DFT results

InAlPAs in R3m by HSE06 → calculated bandgap 1.61 eV
Hf2CN in P4/mmm, (110) surface, 4.6 Å film by PBE → calculated bandgap 0.00 eV
B1 lead(II) sulfide by PBEsol → calculated bandgap 0.21 eV [measured: band gap 0.42 eV (NaCl type)]
Ca4MgPb3Ge4 in P-43m by r2SCAN → calculated bandgap 0.00 eV
Li2PtF6 in P42/mnm, (001) surface, 9.2 Å film by rSCAN → calculated bandgap 2.93 eV
NbP2 in C2/m, (100) surface, 3.9 Å film by HSE06 → calculated bandgap 0.00 eV
B2NAs in Cm, (010) surface, 8.4 Å film by PBE → calculated bandgap 0.84 eV
rhodium germanide in P63mc, (11-20) surface, 5.6 Å film by LDA → calculated bandgap 0.00 eV [measured: bulk RhGe (P213): band gap 0 eV (metallic, no gap)]
Ga2AlP3 in I-4m2 by HSE06@PBE → calculated bandgap 2.26 eV
tetragonal strontium magnesium tungstate, (100) surface, 5.6 Å film by r2SCAN → calculated bandgap 2.99 eV [measured: bulk Sr2MgWO6 (I4/m): optical gap 3.6 eV (at room temperature, from the onset of optical absorption)]
LiInBr2I2 in P2/m by HSE06@PBE → calculated bandgap 2.21 eV
Ta9Co2S6 in P-62m by PBE → calculated bandgap 0.00 eV
PbCdSSe in R3m, (11-20) surface, 10.4 Å film by r²SCAN+rVV10 → calculated bandgap 1.87 eV
Ag5Cl3Br2 in Immm, (100) surface, 7.8 Å film by LDA → calculated bandgap 0.79 eV
PdSe2 in Pa-3, (110) surface, 9.0 Å film by PBE → calculated bandgap 0.00 eV [measured: bulk PdSe2 (layered pentagonal, Pbca): band gap 0.5 eV (optical transmission and reflection)]
Fe2P-type dicobalt phosphide by LDA (VWN) → calculated bandgap 0.00 eV
TaW3 in Cmmm, (010) surface, 9.0 Å film by PBEsol → calculated bandgap 0.00 eV
Ag2Nb2N3F3 in C2 by PBE → calculated bandgap 1.46 eV
Co2GaAl2 in P3m1, (11-20) surface, 4.0 Å film by PBE → calculated bandgap 0.00 eV
silicon in C2/m, (110) surface, 13.9 Å film, hydrogen-capped by HSE06@PBE → calculated bandgap 1.63 eV [measured: bulk Si (Fd-3m): band gap 1.11 eV (300 K)]
aluminum nitride, (10-10) surface, 10.8 Å film by HSE06@PBE → calculated bandgap 3.95 eV [measured: bulk AlN (P63mc): band gap 6.02 eV (298 K, direct)]
In4Ga2PNAs4 in C222 by revTPSS → calculated bandgap 0.00 eV
hafnium titanate in Pc, (010) surface, 9.4 Å film by vdW-DF-cx → calculated bandgap 2.99 eV [measured: HfTiO4 (orthorhombic, Pbcn): optical gap 3.42 eV (film, annealed, indirect allowed transition, XPS Hf:Ti 0.38:0.62, optical absorption)]
1T-titanium diselenide, two-dimensional crystal, 5 layers by r²SCAN+rVV10 → calculated bandgap 0.00 eV [measured: TiSe2 (normal phase, 2 trilayers, P-3m1): band gap 0.05 eV (few layers, film, 2 layers, 300 K, ARPES lineshape fitting)]
hafnia, thin film exposing the (001) face, about 8 Å thick, with Si for the outermost Hf by HSE06@PBE → calculated bandgap 5.31 eV
HfZrO4 in Cmmm by PBEsol → calculated bandgap 3.65 eV
SnTe5, two-dimensional crystal by r2SCAN → calculated bandgap 0.00 eV
hexagonal lanthanum oxysulfide in P-3m1, (10-11) surface, 9.3 Å film by PBEsol+D3(BJ) → calculated bandgap 2.82 eV
SnSi3C4 in P3m1, (11-20) surface, 6.4 Å film by HSE06 → calculated bandgap 1.66 eV
SiGe in C2/m by HSE06@PBE → calculated bandgap 1.11 eV [measured: Si0.5Ge0.5 (alloy, amorphous): optical gap 1.45 eV (film, hydrogenated a-Si,Ge:H, about 50 at.% Ge, glow discharge, Tauc plot)]
PtZnO2 in P4/nmm, two-dimensional crystal, 3 layers by HSE06@PBE → calculated bandgap 2.18 eV
HfSn2S5Se, two-dimensional crystal by PBEsol → calculated bandgap 0.52 eV